Computed values

r2SCAN shifted to the HSE06 gap run on K3Np2O5F2 [I4/mmm] finished: ordinary index no at 589 nm (E ⊥ c) = 2.10, c-axis refractive index at 589 nm = 1.82
r2SCAN+U shifted to the HSE06 gap run on hausmannite (Mn3O4) finished: ordinary index no at 589 nm (E ⊥ c) = 2.38, c-axis refractive index at 589 nm = 2.03; vs lab value: refractive index 2.46 (hausmannite, at 671 nm, in the basal plane), refractive index 2.15 (hausmannite, at 671 nm, along c, natural, Batesville sample)
r2SCAN+rVV10 shifted to the HSE06 gap run on orthorhombic Cl2InO2Sc [Pmm2, No. 25] finished: n (E ∥ a, λ = 589 nm) = 1.94, refractive index at 589 nm for light polarized along b = 1.85, c-axis refractive index at 589 nm = 1.90
r2SCAN shifted to the HSE06 gap run on tetragonal CaWO4 (calcium tungsten oxide) [I4_1/amd, No. 141] finished: ordinary index no at 589 nm (E ⊥ c) = 1.86, c-axis refractive index at 589 nm = 1.95; vs lab value: CaWO4 (scheelite): refractive index 1.918 (single crystal, in the basal plane, red light), refractive index 1.934 (single crystal, along c, red light)
r2SCAN+U shifted to the HSE06 gap run on triclinic La3Mn4O24Sr5W4 [P1, No. 1] finished: index of refraction at 20° to the b-axis for a wavelength of 589 nm = 2.16, refractive index n at 20° from [100] (λ = 589 nm) = 2.27, refractive index at 589 nm nearly normal to the ab plane = 2.34
r2SCAN+U shifted to the HSE06 gap run on monoclinic NaVO2 (sodium vanadium oxide) [C2/m, No. 12] finished: 589 nm refractive index for polarization 6° off the c-axis = 1.86, refractive index at 589 nm nearly normal to the bc plane = 2.03, refractive index at 589 nm for light polarized along b = 2.39
r2SCAN shifted to the HSE06 gap run on Ag2(NO3)Cl [Pnma] finished: n (E ∥ a, λ = 589 nm) = 1.96, refractive index at 589 nm for light polarized along b = 2.09, c-axis refractive index at 589 nm = 1.92
r2SCAN+U+rVV10 shifted to the HSE06 gap run on BaMnSn2F8 [P-1] finished: index of refraction at 14° to the b-axis for a wavelength of 589 nm = 1.74, refractive index n at 22° from [100] (λ = 589 nm) = 1.75, 589 nm refractive index for polarization 3° off the c-axis = 1.83
r2SCAN+rVV10 shifted to the HSE06 gap run on monoclinic C8H17N3O4 [P2_1, No. 4] finished: refractive index n at 23° from [100] (λ = 589 nm) = 1.52, 589 nm refractive index for polarization 27° off the c-axis = 1.60, refractive index at 589 nm for light polarized along b = 1.63
r2SCAN+rVV10 shifted to the HSE06 gap run on monoclinic TaMoS4 (tantalum molybdenum sulfide) [Pm, No. 6] finished: index of refraction at 589 nm for light polarized perpendicular to the ab-plane = 2.51, n (E ∥ a, λ = 589 nm) = 3.05, refractive index at 589 nm for light polarized along b = 3.36
r2SCAN shifted to the HSE06 gap+SOC run on Tl4PbI6 [Pbam] finished: n (E ∥ a, λ = 589 nm) = 2.99, refractive index at 589 nm for light polarized along b = 2.99, c-axis refractive index at 589 nm = 2.98
r2SCAN+rVV10 shifted to the HSE06 gap run on monoclinic C4H6CuO6 [P2_1/c, No. 14] finished: refractive index n at 5° from [100] (λ = 589 nm) = 1.58, refractive index at 589 nm for light polarized along b = 1.64, refractive index at 589 nm nearly normal to the ab plane = 1.68
r2SCAN+U shifted to the HSE06 gap run on NiCr2O4 [Ima2] finished: n (E ∥ a, λ = 589 nm) = 2.21, refractive index at 589 nm for light polarized along b = 2.18, c-axis refractive index at 589 nm = 2.19
r2SCAN shifted to the HSE06 gap run on monoclinic Ba2Cu2O10PtSrY2 [C2/m, No. 12] finished: 589 nm refractive index for polarization 45° off the c-axis = 2.03, refractive index at 589 nm for light polarized along b = 2.04, refractive index n at 29° from [100] (λ = 589 nm) = 2.16
r2SCAN+U shifted to the HSE06 gap run on monoclinic Br4F2Tl2U [C2/m, No. 12] finished: 589 nm refractive index for polarization 43° off the c-axis = 1.88, refractive index at 589 nm for light polarized along b = 2.00, refractive index n at 37° from [100] (λ = 589 nm) = 2.01
r2SCAN+rVV10 shifted to the HSE06 gap run on monoclinic Sr2YPaAs4 (strontium yttrium protactinium arsenide) [P2/m, No. 10] finished: 589 nm refractive index for polarization 33° off the c-axis = 3.11, refractive index at 589 nm for light polarized along b = 3.96, refractive index n at 14° from [100] (λ = 589 nm) = 3.96
r2SCAN+rVV10 shifted to the HSE06 gap run on monoclinic Rb2UTe3 (rubidium uranium telluride) [C2/m, No. 12] finished: index of refraction at 589 nm for light polarized perpendicular to the ab-plane = 2.43, refractive index at 589 nm for light polarized along b = 2.63, n (E ∥ a, λ = 589 nm) = 2.63
r2SCAN+rVV10 shifted to the HSE06 gap run on Ba3(SH)4S [P-3m1] finished: ordinary index no at 589 nm (E ⊥ c) = 1.94, c-axis refractive index at 589 nm = 1.89
r2SCAN+rVV10 shifted to the HSE06 gap run on monoclinic Cu3Ga3Se2Te4 [Cc, No. 9] finished: refractive index n at 17° from [100] (λ = 589 nm) = 3.71, refractive index at 589 nm for light polarized along b = 3.78, 589 nm refractive index for polarization 16° off the c-axis = 3.83
r2SCAN shifted to the HSE06 gap+SOC run on hexagonal BiCuO2 (bismuth copper oxide) [P6_3/mmc, No. 194] finished: ordinary index no at 589 nm (E ⊥ c) = 2.77, c-axis refractive index at 589 nm = 2.52
r2SCAN shifted to the HSE06 gap run on rhombohedral AgBiSe2 [R-3m] finished: ordinary index no at 589 nm (E ⊥ c) = 6.03, c-axis refractive index at 589 nm = 6.06
r2SCAN+U shifted to the HSE06 gap run on BiFeO3 [R-3] finished: ordinary index no at 589 nm (E ⊥ c) = 2.34, c-axis refractive index at 589 nm = 2.19; vs lab value: BiFeO3 (R3c): refractive index 2.6 (film, at 635 nm, approximate, on quartz, grown at 700 °C, transmission); BiFeO3 (rhombohedral 3m perovskite, R3c): refractive index 2.836 (film, 47 nm, at 800 nm, in the basal plane, spectroscopic ellipsometry)
r2SCAN+rVV10 shifted to the HSE06 gap run on C13H12N2O2 [P-1] finished: refractive index n at 6° from [100] (λ = 589 nm) = 1.59, 589 nm refractive index for polarization 31° off the c-axis = 1.81, index of refraction at 57° to the b-axis for a wavelength of 589 nm = 1.88
r2SCAN+U shifted to the HSE06 gap run on PbGa2UBr8 [P2/m] finished: refractive index n at 42° from [100] (λ = 589 nm) = 2.07, index of refraction at 8° to the b-axis for a wavelength of 589 nm = 2.17, 589 nm refractive index for polarization 44° off the c-axis = 2.39
r2SCAN+U shifted to the HSE06 gap run on triclinic FO4PV [P-1, No. 2] finished: 589 nm refractive index for polarization 7° off the c-axis = 1.93, refractive index n at 5° from [100] (λ = 589 nm) = 2.02, refractive index at 589 nm nearly normal to the ac plane = 2.25
r2SCAN shifted to the HSE06 gap run on monoclinic As2Na8S [C2/m, No. 12] finished: refractive index at 589 nm for light polarized along b = 2.63, 589 nm refractive index for polarization 3° off the c-axis = 2.81, refractive index at 589 nm nearly normal to the bc plane = 2.90
r2SCAN+rVV10 shifted to the HSE06 gap run on trigonal TlZnInCl6 (thallium zinc indium chloride) [P312, No. 149] finished: ordinary index no at 589 nm (E ⊥ c) = 1.88, c-axis refractive index at 589 nm = 1.90
r2SCAN shifted to the HSE06 gap run on rhombohedral Cu2MgSn3S8 (copper magnesium tin sulfide) [R-3m, No. 166] finished: ordinary index no at 589 nm (E ⊥ c) = 3.32, c-axis refractive index at 589 nm = 3.36
r2SCAN+rVV10 shifted to the HSE06 gap run on monoclinic BrI2PZn3 [Pm, No. 6] finished: refractive index at 589 nm for light polarized along b = 2.39, 589 nm refractive index for polarization 3° off the c-axis = 2.39, refractive index at 589 nm nearly normal to the bc plane = 2.43
r2SCAN shifted to the HSE06 gap run on triclinic Cu4O9P2 [P-1, No. 2] finished: refractive index at 589 nm nearly normal to the ac plane = 1.82, 589 nm refractive index for polarization 49° off the c-axis = 1.96, refractive index n at 26° from [100] (λ = 589 nm) = 1.97
r2SCAN+rVV10 shifted to the HSE06 gap run on orthorhombic CsLuZnS3 (cesium lutetium zinc sulfide) [Cmcm, No. 63] finished: n (E ∥ a, λ = 589 nm) = 2.28, refractive index at 589 nm for light polarized along b = 2.18, c-axis refractive index at 589 nm = 2.30
r2SCAN+rVV10 shifted to the HSE06 gap run on orthorhombic C2H6AlBr3Te [Pbcm, No. 57] finished: n (E ∥ a, λ = 589 nm) = 1.85, refractive index at 589 nm for light polarized along b = 1.84, c-axis refractive index at 589 nm = 1.88